DFT results

HSE06 run on Al2MnSe4TeV (Pm, #6) finished: theoretical band gap Eg = 0.69 eV
r²SCAN+rVV10 run on InNbRuS5 (I-4, #82) finished: theoretical band gap Eg = 0.19 eV
r²SCAN run on Cu2O5Ti2 (P-1, #2) finished: theoretical band gap Eg = 1.18 eV
r²SCAN run on Al4As4CaS (P3m1, #156) finished: theoretical band gap Eg = 1.86 eV
r²SCAN run on Co2Ga3 (P4, #75) finished: theoretical band gap Eg = 0.00 eV
r²SCAN run on BiLiRhSc (F-43m, #216) finished: theoretical band gap Eg = 0.43 eV
r²SCAN run on TiRu2O6 (Pbcn) finished: theoretical band gap Eg = 0.30 eV
r²SCAN run on CoGaMn2 (Cmcm, #63) finished: theoretical band gap Eg = 0.00 eV [expt.: CoGaMn2 (F-43m): band gap = 0 eV (metallic, no gap)]